HSE predicts that Zn7Se2Te5 [R3m] has an average electron effective mass of 0.15 mₑ.
GGA-PBEsol predicts that hexagonal Tm$_2$In [P6$_3$/mmc, no. 194] (at 4 GPa) has a D(E) averaged from about 0.2 eV below to about 0.2 eV above E$_F$ of 5.880 states/eV per atom, a DOS spin polarization near E$_F$ of -90.01 % and a highest spin moment of any atom of 1.361 μB.
WC predicts that tetragonal LaScZn$_2$ [P4/mmm, no. 123] has a D(E) averaged from about 0.2 eV below to about 0.2 eV above E$_F$ of 1.039 states/eV per atom, a mean carrier speed at the Fermi energy of 2.737 10⁵ m/s, an orientationally averaged unscreened plasma frequency of 3.929 eV, an in-plane Drude plasma frequency of 4.194 eV, a Drude ħω_p (c-axis component) of 3.335 eV and a ⟨ρλ⟩ (orientational average) of 12.19 10⁻¹⁶ Ω m².
HSE gives tetragonal Cd$_2$CuInS$_4$ [I-42m, no. 121] (at the lattice parameters of Mg$_2$CuInS$_4$) a computed band-gap energy of 1.6 eV.
sX-LDA predicts that cubic LiTiPdAl [F-43m, no. 216] has a computed band-gap energy of 0.5 eV.
revPBE0 predicts that monoclinic Si$_2$SeS$_2$ [Cc, no. 9] (at the lattice parameters of Ge$_2$SeS$_2$) has a computed smallest direct gap of 3.702 eV.
r²SCAN gives SrNiCu2 [R3m] a basal-plane resistivity due to electron-phonon scattering at room temperature of 4.878 μΩ-cm, a phonon-limited resistivity along the c axis at room temperature of 19.98 μΩ-cm, a λ of 0.152 and an electron mean free path at room temperature of 20.80 nm.
GGA-PBEsol gives Li2TlAsBr6 [R-3] (remark: without LO-TO splitting) a highest Γ-point phonon frequency of 283 cm⁻¹.
GGA-PBEsol predicts that tetragonal Ta$_3$Cr [P4/mmm, no. 123] (ε$_{biax}$ = +1% in the (100) plane) has a V/N of 16 Å³/atom.
GGA-PBEsol predicts that tetragonal Ga$_2$Te$_5$ [I4/m, no. 87] (applied [001]–[110] shear of +3.6%) (remark: doubtful) has an average ε$_∞$ of 17.21 and a long-wavelength refractive index n$_∞$ averaged over polarisation directions of 4.148.
PET-MAD-S 1.6 (machine-learned potential) gives cubic TaV$_3$C$_4$ [Pm-3m, no. 221] a V/N of 10 Å³/atom.
PET-OMAD-S (machine-learned potential) gives monoclinic SrSn$_2$Br$_5$Cl [Cm, no. 8] an enthalpy of formation of -1.4 eV/atom.
r²SCAN gives tetragonal TiNb$_2$Al$_2$ [P4/mbm, no. 127] a crystal density of 5.617 g/cc, an average nearest-neighbor distance of 2.608 Å, a lattice parameter along the a axis of 7.013 Å, a lattice constant c of 3.458 Å and a mean bond length between the Nb site and its 6 nearest neighbours of 2.705 Å.
r²SCAN predicts that rhombohedral SrPdH$_6$ [R-3m, no. 166] (remark: without LO-TO splitting) has a highest Γ-point phonon frequency of 2036 cm⁻¹.
LDA predicts that CoAl7 [Fm-3m] has a D(E) averaged from about 0.2 eV below to about 0.2 eV above E$_F$ of 0.516 states/eV per atom.
PET-OMat-S (machine-learned potential) predicts that monoclinic Fe$_4$CoNiB$_4$ [C2/m, no. 12] (remark: doubtful: the cell and its end members may not have kept one structure) has an enthalpy of mixing ΔH$_{mix}$ from the Cmmm end members Fe$_2$NiB$_2$ and Fe$_2$CoB$_2$ of -1.215 meV/atom.
GGA-PBEsol predicts that trigonal TiWP$_2$ [P-3m1, no. 164] has a C13 of 162.4 GPa, a C33 of 393.4 GPa, a C44 of 227.3 GPa, a ⟨ρλ⟩ (orientational average) of 18.91 10⁻¹⁶ Ω m², a ρλ figure of merit for basal-plane transport of 17.44 10⁻¹⁶ Ω m² and a ρλ figure of merit for c-axis transport of 22.72 10⁻¹⁶ Ω m².
GGA-PBEsol gives trigonal CaBi$_2$O$_6$ [P-31m, no. 162] a computed smallest direct gap of 1.295 eV.
PET-OMat-S (machine-learned potential) gives cubic Sr$_2$ZrFeO$_6$ [Fm-3m, no. 225] a V/N of 13 Å³/atom.
HSE gives hexagonal Co$_3$N (-0.75% [0001] uniaxial strain) a computed band-gap energy of 0.0 eV.
AM05 gives rhombohedral InAlSb$_2$ [R3m, no. 160] a computed smallest direct gap of 0.335 eV.
r²SCAN predicts that monoclinic K$_3$RbPd$_2$O$_4$ [Cm, no. 8] has a frequency of the highest optical mode at Γ in the computed cell of 530.6 cm⁻¹ and an enthalpy of mixing ΔH$_{mix}$ from the Immm end members Rb$_2$PdO$_2$ and K$_2$PdO$_2$ of 5.114 meV/atom.
r²SCAN+rVV10 gives monoclinic MgTlI$_3$ [P2$_1$/m, no. 11] a V/N of 37 Å³/atom.
r²SCAN gives orthorhombic Ga$_2$Al$_2$N$_3$Sb [Cmm2, no. 35] an enthalpy of formation of -0.3 eV/atom.
LDA gives In3AlAs2Sb2 [Fmm2] an enthalpy of formation of -0.2 eV/atom.
GGA-PBEsol predicts that monoclinic Sc$_2$InY$_2$N$_5$ [C2/m, no. 12] (remark: doubtful) has an ε$_s$ of 62.
optB88-vdW predicts that tetragonal NiSn$_4$ [I4/mmm, no. 139] has a D(E) averaged from about 0.2 eV below to about 0.2 eV above E$_F$ of 0.503 states/eV per atom.
GGA-PBEsol gives orthorhombic FrPdH$_2$ [Cmcm, no. 63] an enthalpy of formation of -0.3 eV/atom.
DD-PBE0 predicts that wurtzite InP (applied [11-20]–[0001] shear of +4.5%) has a computed band-gap energy of 1.1 eV. When InP (P63mc) is measured, the band gap is 1.42 eV (nanostructure, 300 K, photoluminescence).
HSE gives MnFe2S4 [C2/m] a computed band-gap energy of 0.0 eV.
GGA-PBEsol predicts that tetragonal Ti$_2$WRh [P4/mmm, no. 123] has a V/N of 15 Å³/atom.
r²SCAN predicts that tetragonal ScTaGa [P4/nmm, no. 129] has an enthalpy of formation of -0.5 eV/atom.